Simulation summary

compound, space group, expt., functional, lattice parameter a [Å], b lattice parameter [Å], c lattice constant [Å], lattice angle β [degrees]
Sb5O7I, "P2_1/c, no. 14", -, r2SCAN+rVV10, 6.770, 12.652, 13.475, 121.19
Ba2GaSe4, "P2_1/c, no. 14", "a = 13.239, b = 6.431, c = 20.643 Å (single crystal, single-crystal X-ray diffraction, on the paper's own axes)", rVV10, 13.363, 6.508, 20.921, 104.75